With PBEsol+DMFT at 600 K with a fixed double counting, paramagnetic, we obtain for Ta6Co7 (R-3m) (double counting: fixed, bands: pbesol, kelvin: 600) a DMFT-calculated electronic gap of the paramagnet of 0.0 eV, a DMFT mass enhancement 1/Z of 1.29, an electronic specific heat coefficient γ per formula unit from dynamical mean-field theory of 45.6 mJ/(mol K²), a largest PM-state long-lived site magnetic moment along one axis calculated with DMFT of 0.38 Bohr magnetons and a largest unscreened (instantaneous) local moment along one axis within DMFT of 1.52 Bohr magnetons. With r2SCAN+DMFT at 600 K with a fixed double counting, paramagnetic, we obtain for Ti2Mn4NiAl3 (R-3m) (double counting: fixed, bands: r2scan, kelvin: 600) a DMFT-calculated electronic gap of the paramagnet of 0.0 eV, a largest PM-state long-lived site magnetic moment along one axis calculated with DMFT of 1.03 Bohr magnetons and a largest unscreened (instantaneous) local moment along one axis within DMFT of 2.10 Bohr magnetons. With r2SCAN+DMFT at 600 K with a fixed double counting, paramagnetic, we obtain for ZrNbMn3Al (P-3m1) (double counting: fixed, bands: r2scan, kelvin: 600) a DMFT-calculated electronic gap of the paramagnet of 0.0 eV, a largest PM-state long-lived site magnetic moment along one axis calculated with DMFT of 0.99 Bohr magnetons and a largest unscreened (instantaneous) local moment along one axis within DMFT of 2.28 Bohr magnetons. Calculations on Ti2Co3CuAl2 (Pn-3m) (double counting: fixed, bands: pbesol, kelvin: 600) with PBEsol+DMFT at 600 K with a fixed double counting, paramagnetic yield a DMFT-calculated electronic gap of the paramagnet of 0.0 eV, a DMFT mass enhancement 1/Z of 1.69, an electronic specific heat coefficient γ per formula unit from dynamical mean-field theory of 30.2 mJ/(mol K²), a largest PM-state long-lived site magnetic moment along one axis calculated with DMFT of 0.39 Bohr magnetons and a largest unscreened (instantaneous) local moment along one axis within DMFT of 1.60 Bohr magnetons. With PBEsol+DMFT at 600 K with a fixed double counting, paramagnetic, we obtain for CaY5Ni2N6 (P4mm) (double counting: fixed, bands: pbesol, kelvin: 600) a DMFT-calculated electronic gap of the paramagnet of 0.0 eV, a DMFT mass enhancement 1/Z of 1.91, an electronic specific heat coefficient γ per formula unit from dynamical mean-field theory of 38.7 mJ/(mol K²), a largest PM-state long-lived site magnetic moment along one axis calculated with DMFT of 0.43 Bohr magnetons and a largest unscreened (instantaneous) local moment along one axis within DMFT of 1.07 Bohr magnetons. Calculations on Mn6SiB2 (Immm) with r2SCAN+DMFT at 600 K with a fixed double counting, paramagnetic yield a DMFT-calculated electronic gap of the paramagnet of 0.0 eV, a largest unscreened (instantaneous) local moment along one axis within DMFT of 2.38 Bohr magnetons and a largest PM-state long-lived site magnetic moment along one axis calculated with DMFT of 1.44 Bohr magnetons. Calculations on trirutile Ta2VO6 (double counting: fixed, bands: pbesol, kelvin: 600) with PBEsol+DMFT at 600 K with a fixed double counting, paramagnetic yield a DMFT-calculated electronic gap of the paramagnet of 1.5 eV, a largest PM-state long-lived site magnetic moment along one axis calculated with DMFT of 2.86 Bohr magnetons and a largest unscreened (instantaneous) local moment along one axis within DMFT of 2.95 Bohr magnetons. With PBEsol+DMFT at 600 K with a fixed double counting, paramagnetic, we obtain for Fe3Al3Ge4 (Im-3m) (double counting: fixed, bands: pbesol, kelvin: 600) a DMFT-calculated electronic gap of the paramagnet of 0.0 eV, a DMFT mass enhancement 1/Z of 1.60, an electronic specific heat coefficient γ per formula unit from dynamical mean-field theory of 14.4 mJ/(mol K²), a largest PM-state long-lived site magnetic moment along one axis calculated with DMFT of 0.48 Bohr magnetons and a largest unscreened (instantaneous) local moment along one axis within DMFT of 1.73 Bohr magnetons. Calculations on Co3NiCu6 (R3m) with PBEsol+DMFT at 600 K with a fixed double counting, paramagnetic yield a DMFT-calculated electronic gap of the paramagnet of 0.0 eV, a DMFT mass enhancement 1/Z of 2.20, an electronic specific heat coefficient γ per formula unit from dynamical mean-field theory of 70.2 mJ/(mol K²), a largest unscreened (instantaneous) local moment along one axis within DMFT of 1.66 Bohr magnetons and a largest PM-state long-lived site magnetic moment along one axis calculated with DMFT of 0.90 Bohr magnetons. With r2SCAN+DMFT at 600 K with a fixed double counting, paramagnetic, we obtain for NiPd6Sb (P4/nmm) (double counting: fixed, bands: r2scan, kelvin: 600) a DMFT-calculated electronic gap of the paramagnet of 0.0 eV, a largest PM-state long-lived site magnetic moment along one axis calculated with DMFT of 0.63 Bohr magnetons and a largest unscreened (instantaneous) local moment along one axis within DMFT of 1.05 Bohr magnetons. Calculations on V5Fe10Ga4Si (I4/m) (double counting: fixed, bands: pbesol, kelvin: 600) with PBEsol+DMFT at 600 K with a fixed double counting, paramagnetic yield a DMFT-calculated electronic gap of the paramagnet of 0.0 eV, a DMFT mass enhancement 1/Z of 1.53, an electronic specific heat coefficient γ per formula unit from dynamical mean-field theory of 50.0 mJ/(mol K²), a largest PM-state long-lived site magnetic moment along one axis calculated with DMFT of 0.28 Bohr magnetons and a largest unscreened (instantaneous) local moment along one axis within DMFT of 1.74 Bohr magnetons. Calculations on D019 Ni3In (double counting: fixed, bands: r2scan, kelvin: 600) with r2SCAN+DMFT at 600 K with a fixed double counting, paramagnetic yield a DMFT-calculated electronic gap of the paramagnet of 0.0 eV. When Ni3In (P63/mmc) is measured, the band gap is 0 eV (a metal, no gap). Calculations on Cr6Co3NiSi2C2 (R-3m) (double counting: fixed, bands: pbesol, kelvin: 600) with PBEsol+DMFT at 600 K with a fixed double counting, paramagnetic yield a DMFT-calculated electronic gap of the paramagnet of 0.0 eV, a DMFT mass enhancement 1/Z of 1.76, an electronic specific heat coefficient γ per formula unit from dynamical mean-field theory of 103.7 mJ/(mol K²), a largest PM-state long-lived site magnetic moment along one axis calculated with DMFT of 0.82 Bohr magnetons and a largest unscreened (instantaneous) local moment along one axis within DMFT of 2.15 Bohr magnetons. With r2SCAN+DMFT at 600 K with a fixed double counting, paramagnetic, we obtain for Mn2Al5 (P4/mbm) (double counting: fixed, bands: r2scan, kelvin: 600) a DMFT-calculated electronic gap of the paramagnet of 0.0 eV, a largest PM-state long-lived site magnetic moment along one axis calculated with DMFT of 1.56 Bohr magnetons and a largest unscreened (instantaneous) local moment along one axis within DMFT of 2.37 Bohr magnetons. With PBEsol+DMFT at 600 K with a fixed double counting, paramagnetic, we obtain for TiMnRuAl (F-43m) (double counting: fixed, bands: pbesol, kelvin: 600) a DMFT-calculated electronic gap of the paramagnet of 0.0 eV, a long-lived local magnetic moment (DMFT) of 2.17 Bohr magnetons and a DMFT local moment μ_loc (instantaneous) of 2.72 Bohr magnetons. With r2SCAN+DMFT at 600 K, paramagnetic, we obtain for Ba3Nb2Mo2O12 (C2/c) (double counting: following, bands: r2scan, kelvin: 600) a DMFT-calculated electronic gap of the paramagnet of 0.0 eV, a largest PM-state long-lived site magnetic moment along one axis calculated with DMFT of 0.91 Bohr magnetons and a largest unscreened (instantaneous) local moment along one axis within DMFT of 1.85 Bohr magnetons. Calculations on La2Fe4SnGe3 (Amm2) (double counting: fixed, bands: pbesol, kelvin: 600) with PBEsol+DMFT at 600 K with a fixed double counting, paramagnetic yield a DMFT-calculated electronic gap of the paramagnet of 0.0 eV, a DMFT mass enhancement 1/Z of 2.09, an electronic specific heat coefficient γ per formula unit from dynamical mean-field theory of 61.7 mJ/(mol K²), a largest PM-state long-lived site magnetic moment along one axis calculated with DMFT of 0.96 Bohr magnetons and a largest unscreened (instantaneous) local moment along one axis within DMFT of 2.00 Bohr magnetons. With PBEsol+DMFT at 600 K with a fixed double counting, paramagnetic, we obtain for Cr4GaGeC2 (P-6m2) (double counting: fixed, bands: pbesol, kelvin: 600) a DMFT-calculated electronic gap of the paramagnet of 0.0 eV, a DMFT mass enhancement 1/Z of 1.70, an electronic specific heat coefficient γ per formula unit from dynamical mean-field theory of 31.8 mJ/(mol K²), a largest PM-state long-lived site magnetic moment along one axis calculated with DMFT of 0.70 Bohr magnetons and a largest unscreened (instantaneous) local moment along one axis within DMFT of 2.09 Bohr magnetons. Calculations on V12Fe5B2 (Cmmm) (double counting: fixed, bands: r2scan, kelvin: 600) with r2SCAN+DMFT at 600 K with a fixed double counting, paramagnetic yield a DMFT-calculated electronic gap of the paramagnet of 0.0 eV. With r2SCAN+DMFT at 600 K with a fixed double counting, paramagnetic, we obtain for Mn2Zn2C (P-3m1) (double counting: fixed, bands: r2scan, kelvin: 600) a DMFT-calculated electronic gap of the paramagnet of 0.0 eV, a largest PM-state long-lived site magnetic moment along one axis calculated with DMFT of 1.33 Bohr magnetons and a largest unscreened (instantaneous) local moment along one axis within DMFT of 2.32 Bohr magnetons. With PBEsol+DMFT at 600 K with a fixed double counting, paramagnetic, we obtain for WMn5Al6Si6 (P4mm) (double counting: fixed, bands: pbesol, kelvin: 600) a DMFT-calculated electronic gap of the paramagnet of 0.0 eV, a DMFT mass enhancement 1/Z of 1.11, an electronic specific heat coefficient γ per formula unit from dynamical mean-field theory of 5.8 mJ/(mol K²), a largest PM-state long-lived site magnetic moment along one axis calculated with DMFT of 0.12 Bohr magnetons and a largest unscreened (instantaneous) local moment along one axis within DMFT of 1.76 Bohr magnetons. Calculations on NiPd2Se (Cmcm) (double counting: fixed, bands: pbesol, kelvin: 600) with PBEsol+DMFT at 600 K with no U on the anions and a fixed double counting, paramagnetic yield a DMFT-calculated electronic gap of the paramagnet of 0.0 eV, a DMFT mass enhancement 1/Z of 1.66, an electronic specific heat coefficient γ per formula unit from dynamical mean-field theory of 8.8 mJ/(mol K²), a largest PM-state long-lived site magnetic moment along one axis calculated with DMFT of 0.31 Bohr magnetons and a largest unscreened (instantaneous) local moment along one axis within DMFT of 1.01 Bohr magnetons. With r2SCAN+DMFT at 600 K with a fixed double counting, paramagnetic, we obtain for Zr2Ti2VMn5Ni2 (Cm) (double counting: fixed, bands: r2scan, kelvin: 600) a DMFT-calculated electronic gap of the paramagnet of 0.0 eV, a largest PM-state long-lived site magnetic moment along one axis calculated with DMFT of 1.31 Bohr magnetons and a largest unscreened (instantaneous) local moment along one axis within DMFT of 2.43 Bohr magnetons. Calculations on GdSc4Fe5 (P4/m) (double counting: fixed, bands: r2scan, kelvin: 600) with r2SCAN+DMFT at 600 K with a fixed double counting, paramagnetic yield a DMFT-calculated electronic gap of the paramagnet of 0.0 eV, a largest PM-state long-lived site magnetic moment along one axis calculated with DMFT of 1.00 Bohr magnetons and a largest unscreened (instantaneous) local moment along one axis within DMFT of 1.96 Bohr magnetons.